Task: estimate the r2SCAN+U result for CsTiF₄ (space group P4/nmm, no. 129).
Answer: net magnetic moment 0.0 μB/atom

Q: What does r2SCAN+U give for Li3Mo4O8 (space group C2)?
A: The volume is 11 Å³/atom.

Q: What does G0W0 from r2SCAN give for CdNi₂O₃ (space group P-3m1, no. 164) (start: r²SCAN)?
A: The band gap by G0W0 from r2SCAN is 1.39 eV, the least direct gap within one spin by G0W0 from r2SCAN is 1.43 eV, the splitting of the conduction edge between the spins by G0W0 from r2SCAN is 0.00 eV and the splitting of the valence edge between the spins by G0W0 from r2SCAN is 0.00 eV.

Q: What does a Pourbaix diagram (r2SCAN, with tabulated energies of ions and oxides) give for Zr₅O₈Se₂ (space group I-4m2, no. 119)?
A: The largest share of its atoms other than O and H that dissolve or leave as gas at pH 7 from −0.7 to 0.7 V is 29 %, the volume of the solids with oxygen that it turns into where it is least stable at pH 7 from −0.7 to 0.7 V, over its own is 0.9 and the largest driving force to decompose in water at pH 7 from −0.7 to 0.7 V is 0.40 eV per atom.

Q: What does r2SCAN+rVV10 give for Ni(NH₃)₂I₂ (space group Imm2, no. 44)?
A: The density is 3.31 g/cm³, the energy above competing phases is 47 meV/atom and the cohesive energy is 3.27 eV/atom.

Q: What does r2SCAN+rVV10 give for Lu(OH)Se·H2O (space group Pmm2)?
A: The theoretical least direct gap is 3.22 eV.

Q: What does PBEsol give for Rb₃Sc₂CrO₆ (space group R-3m, no. 166)?
A: The volume is 14 Å³/atom.

Q: What does r2SCAN+rVV10 give for NaAuSe (space group Fddd, no. 70)?
A: The shear modulus is 6 GPa and the Young's modulus is 17 GPa.